We ran PBEsol on SnSiC₂ [P4̄m2] (-0.5% biaxial strain in the (100) plane) (remark: without LO-TO splitting) and found that its highest-frequency Γ mode without LO–TO splitting is 712 cm⁻¹. When the lead zinc telluride PbZnTe₂ [P4̄m2] (on the lattice of HgZnTe2) is calculated with PBEsol (remark: without LO-TO splitting), the highest-frequency Γ mode without LO–TO splitting is 221 cm⁻¹. When WCo2Ni2Si7 [R3m] (+1% biaxial strain in the (0001) plane) is calculated with PBEsol, the out-of-plane strain ε⊥ for the (0001) orientation is -0.803 %. When the niobium ruthenium boride NbRuB [P6̄2m] (on the lattice of NbFeB) is calculated with PW91, the DOS within ~0.2 eV of EF is 0.586 states/eV per atom. When theta-alumina [C2/m] is calculated with PBE, the average electron effective mass is 0.37 m₀. We ran MACE-MPA-0+D3(BJ) (machine-learned potential) on W₂S₃Se [P2₁/m] and found that its energy relative to the Pmm2 ordering is -4.107 meV/atom. When tetragonal pentamolybdenum trisilicide [I4/mcm] (-0.5% biaxial strain in the (001) plane) is calculated with AM05, the DOS within ~0.4 eV of EF is 0.618 states/eV per atom, the energy relative to the unstrained structure is 1.224 meV/atom and the avg. in-plane stress (+ = tension) is -2.801 GPa. When hcp Ru [P63/mmc] is calculated with MS2, the volume is 13.5 Å³ per atom. Experiment gives Ru (P63/mmc) a volume of 13.55 Å³/atom (diffraction).